Computed values

At the PBE level, barium calcium titanium oxide (BaCaTi2O6) (I-42m, tetragonal) (remark: doubtful: it includes the strain energy of another functional's geometry) shows a formation energy of -3.06 eV/atom.
According to rSCAN, 1T-hafnium diselenide (P-3m1, trigonal) has a calculated band gap of 0.57 eV. As measured, it has a band gap of 1.13 eV (1T octahedral layered).